Computed values

formula  symmetry  system  theory  remark  result  experiment
AgIn  R-3m  -  optB88-vdW  -  average DOS within approximately ±0.4 eV of the Fermi level 0.359 states/eV per atom  -
HfWO5  Pm  -  PET-OMat-S (machine-learned potential)  -  average volume per atom 14.3 A^3/atom  -
HfTi2Nb3C5N  Cm  -  CHGNet 0.3.0 (machine-learned potential)  -  average volume per atom 11.2 A^3/atom  -
AgPd6AuSn4  P-3m1  6 GPa  DFT (r2SCAN)  -  average volume per atom 16.6 A^3/atom  -
Li2CuClBr2  P3m1  -  PBE+D3(BJ)  -  enthalpy of formation -1.27 eV atom⁻¹  -
AlTaO4  Cmmm  -  PET-OMAD-S (machine-learned potential)  -  lowest optical-branch frequency at the BZ center (negative for an imaginary mode) 121.4 cm^-1  -
Pb3CdS4  R-3m  -  DFT (PBE)  doubtful  conduction-band effective mass 0.18 mₑ  -
Pr3Mn4PbO12  Pm  -  PBE+U  -  cell parameter a 5.582 angstrom; cell length b 7.804 angstrom; c-axis length 5.613 angstrom; conventional unit-cell parameter β 90.30 °  -
zinc-blende gallium phosphide  F-43m  uniaxially strained by +1% along [110]  PET-OMat-S (machine-learned potential)  -  average volume per atom 21.0 A^3/atom  unstrained GaP (F-43m): volume = 20.24 Å³/atom (diffraction)
TaWSe4  P-6m2  +0.75% uniaxial strain along [11-20]  PBE+D3(BJ)  -  average Poisson strain -0.192 %  -
BaZnCO3F2  P63/m  -3% biaxial strain in the (10-10) plane  DFT (PBEsol)  -  conduction-band effective mass 0.54 mₑ  -
ordered Ge0.25Si0.75O2  P3  6 GPa  DFT (r2SCAN)  -  calculated bandgap energy 5.63 eV  -